r²SCAN run on Nb2Ga2Sr3BaO12 (P4/nmm) finished: shear modulus μ = 99 GPa, Young's modulus of elasticity = 250 GPa
r2SCAN+rVV10 run on BeCrO4 (I-4) finished: shear modulus μ = 19 GPa, Young's modulus of elasticity = 40 GPa
r²SCAN run on Os3GdNaSi3 (P4/nmm) finished: shear modulus μ = 55 GPa, Young's modulus of elasticity = 140 GPa
r²SCAN run on Tl2TeO6 (P321) finished: shear modulus μ = 42 GPa, Young's modulus of elasticity = 113 GPa
r²SCAN run on Al3IrTa2 (P4/mmm) finished: shear modulus μ = 97 GPa, Young's modulus of elasticity = 248 GPa
r2SCAN+rVV10 run on beta-trisilicon tetranitride finished: shear modulus μ = 130 GPa, Young's modulus of elasticity = 334 GPa [expt.: shear modulus = 122 GPa (β), Young's modulus = 320 GPa (ceramic, hot-pressed, 0% open porosity)]
PBEsol run on In7HfV7O28(CO4) (Cm) finished: shear modulus μ = 44 GPa, Young's modulus of elasticity = 113 GPa
r2SCAN+U run on PrBi8Fe7(BO3)16 (R-3) finished: shear modulus μ = 60 GPa, Young's modulus of elasticity = 159 GPa
r2SCAN+rVV10 run on MgCu2Cs2I3Br3 (P21/m) finished: shear modulus μ = 7 GPa, Young's modulus of elasticity = 18 GPa
r²SCAN run on Al3Be4Cu3Ca2 (Cmmm) finished: shear modulus μ = 63 GPa, Young's modulus of elasticity = 154 GPa
r2SCAN+D4 run on divanadium pentoxide (P321) finished: shear modulus μ = 14 GPa, Young's modulus of elasticity = 24 GPa
r²SCAN run on Al4BaO7 (Pmn21) finished: shear modulus μ = 40 GPa, Young's modulus of elasticity = 93 GPa
r²SCAN run on Y4Sb3O (I-42d) finished: shear modulus μ = 29 GPa, Young's modulus of elasticity = 76 GPa
r2SCAN+rVV10 run on VCs2Se3 (C2/m) finished: shear modulus μ = 7 GPa, Young's modulus of elasticity = 18 GPa
r²SCAN run on Sc2Zr10Ga4C7Br (R-3m) finished: shear modulus μ = 95 GPa, Young's modulus of elasticity = 232 GPa
r²SCAN run on Sc17KSe25 (Cm) finished: shear modulus μ = 16 GPa, Young's modulus of elasticity = 40 GPa
r2SCAN+U run on TaCu16Gd7O32 (P1) finished: shear modulus μ = 62 GPa, Young's modulus of elasticity = 164 GPa
r2SCAN+rVV10 run on Ga3Mg6Li2NaTe12 (P1) finished: shear modulus μ = 11 GPa, Young's modulus of elasticity = 29 GPa
r²SCAN run on Sr3As2O6 (R-3c) finished: shear modulus μ = 38 GPa, Young's modulus of elasticity = 97 GPa
r²SCAN run on Zn4Pt3Ni (I4/mmm) finished: shear modulus μ = 71 GPa, Young's modulus of elasticity = 189 GPa
r²SCAN run on InNi (Cmcm) finished: shear modulus μ = 22.9 GPa, Young's modulus of elasticity = 64.2 GPa
r²SCAN run on TmMg7B16 (P6/mmm) finished: shear modulus μ = 128 GPa, Young's modulus of elasticity = 302 GPa
r²SCAN run on Al8Os8Ru8Ti6CsAs2 (P4/mmm) finished: shear modulus μ = 68 GPa, Young's modulus of elasticity = 171 GPa
r²SCAN run on Pt4Sc (P4/m) finished: shear modulus μ = 90 GPa, Young's modulus of elasticity = 239 GPa
r2SCAN+U run on CaMoO3 (Pnma) finished: shear modulus μ = 83 GPa, Young's modulus of elasticity = 216 GPa
r2SCAN+rVV10 run on LiMgRhSn (F-43m) finished: shear modulus μ = 49 GPa, Young's modulus of elasticity = 126 GPa
r²SCAN run on HfSiO4 (Cmcm) finished: shear modulus μ = 72 GPa, Young's modulus of elasticity = 180 GPa [expt.: HfSiO4 (I41/amd): Young's modulus = 297 GPa (powder, nanoindentation)]
r²SCAN run on SrAs2O6 (P63/mcm) finished: shear modulus μ = 63 GPa, Young's modulus of elasticity = 161 GPa
r²SCAN run on Nb2Ba2O5N (P4/mmm) finished: shear modulus μ = 112 GPa, Young's modulus of elasticity = 279 GPa
r²SCAN run on RuSc2Te2 (I-42d) finished: shear modulus μ = 34 GPa, Young's modulus of elasticity = 91 GPa
r²SCAN run on TaMgN2 (P63/mmc) finished: shear modulus μ = 168 GPa, Young's modulus of elasticity = 408 GPa
r²SCAN run on Nb12Ga3MnO35F (P1) finished: shear modulus μ = 57 GPa, Young's modulus of elasticity = 143 GPa